* 4H-metallic silver (space group #194): SCC-DFTB (tight binding) V/N 19.3 Å³/atom; vs lab value: volume 18.04 Å³/atom (diffraction)
* CoPdPt (space group #107): MACE-MPA-0 (machine-learned potential) V/N 14.2 Å³/atom
* AlCu2Rh (space group #123): SevenNet-l3i5 (machine-learned potential) V/N 13.1 Å³/atom
* AuPt3 (space group #65): DFT-PBEsol V/N 15.4 Å³/atom
* magnesium monosulfide (space group #186): MACE-MPA-0 (machine-learned potential) V/N 23.2 Å³/atom; vs lab value: MgS (Fm-3m): volume 17.61 Å³/atom (diffraction)
* stannite copper manganese tin sulfide, (110)-plane biaxial strain: +2%: DFT-PBEsol V/N 20.0 Å³/atom
* Au3Ga (space group Pm-3m): WC V/N 17.1 Å³/atom
* Ga3NiY (space group #65): DFT-PBEsol V/N 17.6 Å³/atom